1. Gd3Cd7 [Cmmm]: HSEsol net moment 2.2 μB/atom
2. AgFeSnSe₄ [Imma, #74], -1% equibiaxial strain in (001): HSE net moment 0.1 μB/atom
3. beta-O, +1% equibiaxial strain in (0001): TM net moment 1.0 μB/atom
4. Fe₆PtPd [Fm3̄m, #225], +1.5% strain along [001], no Poisson relaxation: GGA-PBEsol net moment 2.1 μB/atom
5. TaFePd₄ [Cmmm, #65]: v2-sregTM net moment 0.0 μB/atom
6. Mn₄Ni₅ [I4/mmm, #139], under biaxial strain of +3% in the (001) plane, other dimensions fixed: r²SCAN (remark: not the ground state) net moment 2.1 μB/atom
7. Zr₂TiCrS₈ [P3̄m1, #164]: r2SCAN+rVV10 net moment 0.2 μB/atom
8. Ni₂Cu₄Al [R3m, #160], -2.4% equibiaxial strain in (0001): GGA-PBEsol net moment 0.0 μB/atom
9. NdNi₄Sn [Cmmm, #65]: r²SCAN net moment 0.5 μB/atom
10. CrTiNbN₃ [I4mm, #107]: HSE (remark: not the ground state) net moment 0.4 μB/atom
11. Ag₅Co₂S₄Br [Imm2, #44]: optPBE-vdW net moment 0.0 μB/atom
12. Ru₃Ag₂Co₇ [P3m1, #156]: BEEF-vdW net moment 0.9 μB/atom
13. Co3ZnMn8O16 [P-4m2]: r²SCAN net moment 0.1 μB/atom
14. double perovskite Ba₂CoWO₆: r²SCAN net moment 0.3 μB/atom; vs measured: saturation moment per atom = 0.21 μB (in a saturating field, 1.6 K, pulsed-field magnetization)
15. LaCoO3 [Imma]: r²SCAN net moment 0.4 μB/atom; vs measured: LaCoO3 (perovskite, pseudocubic): saturation moment per atom = 0.7 μB (10 K, per Co, at 25 kOe in plane; epitaxial film, tensile-strained on SrTiO3/Si(100), SQUID magnetometry)
16. GdNi5 [P6/mmm]: r²SCAN net moment 1.5 μB/atom; vs measured: saturation moment per atom = 1.13 μB